| Formula | Space group | System | lab value | Method | Result |
|---|---|---|---|---|---|
| HfZnN2 | P3m1, trigonal | temperature: 300, grain: 2 | - | Boltzmann equation in the hybrid HSE06 | mean lattice thermal conductivity at 300 K by the Boltzmann equation in HSE06 10.09 W/(m K); lattice thermal conductivity in its worst direction at 300 K by the Boltzmann equation in HSE06 9.11 W/(m K); ratio of the best direction's lattice thermal conductivity to the worst's at 300 K by the Boltzmann equation in HSE06 1.16; mean width of the phonons, as a share of their frequency, at 300 K by the Boltzmann equation in HSE06 2.91 %; share of the lattice thermal conductivity that is tunnelling between modes at 300 K by the Boltzmann equation in HSE06 2.04 %; mean lattice thermal conductivity in grains of 2 nm at 300 K by the Boltzmann equation in HSE06 1.46 W/(m K) |
| chalcopyrite SnBeP2 | - | - | - | strained cells' levels (r2SCAN, without spin-orbit coupling) | holes' deformation potential 2.4 eV |
| Gd2Fe12P7 | Pm | (10-1) surface | - | r2SCAN | surface energy 1.61 J/m2 |
| ordered Mg0.5Zn0.5O | Pmc2_1, orthorhombic | - | - | r2SCAN | lattice thermal conductivity in its best direction at 300 K by the Boltzmann equation in r2SCAN 38.48 W/(m K) |
| RhTiAs(013) surface | Pnma, orthorhombic | - | - | r2SCAN | work function 4.19 eV |
| ZnCuBa2 | P6_3/mmc, hexagonal | - | - | rev-vdW-DF2 | net magnetic moment 0.00 μB/atom |
| MgB2O4 (magnesium metaborate) | C2/c, monoclinic | - | - | r2SCAN+rVV10 | density 3.37 g/cm³; energy above competing phases 21 meV/atom; cohesive energy 6.43 eV/atom |
| ThCr2Si2-type Ni2SmAs2(105) surface | - | no spin | - | r2SCAN | surface energy 0.87 J/m2 |
| 312 MAX phase Ti3GeC2 | - | - | density = 5.55 g/cm³ (theoretical density from lattice parameters) | r2SCAN | density 5.42 g/cm³; energy above competing phases -9 meV/atom; cohesive energy 6.48 eV/atom; states at Fermi level 0.33 per eV per atom |
| CrMn2Pb2O9 | P-1, triclinic | - | volume = 12.99 Å³/atom (diffraction) | r2SCAN+U | volume 13.1 Å³/atom |
| delafossite CuYO2 | R-3m, rhombohedral | - | - | r2SCAN | volume 15.3 Å³/atom |
| Ba2GeAs2 | P2_1/c, monoclinic | - | - | GLLB-SC | theoretical excess of the least direct gap over the band gap in GLLB-SC 0.26 eV |
| Na6Ge2S7 | C2/c, monoclinic | - | - | TASK | theoretical excess of the least direct gap over the band gap in TASK 0.00 eV |
| Co3MnGe2(211) surface | Pmma, orthorhombic | - | - | r2SCAN | surface energy 1.30 J/m2 |
| Ag4Pd3 | Immm, orthorhombic | - | - | Meep, on r2SCAN | wire grid's extinction ratio at 365 nm 22.0 dB; wire grid's transmittance at 365 nm 65 % |
| Ca2AsBr | R-3m, rhombohedral | temperature: 900, bands: hse06, carriers: holes, doping: 19 | - | phonons at Γ and the response to a field (r2SCAN+rVV10) | static permittivity, as AMSET was given it 11.9; polar phonon's effective energy 25 meV |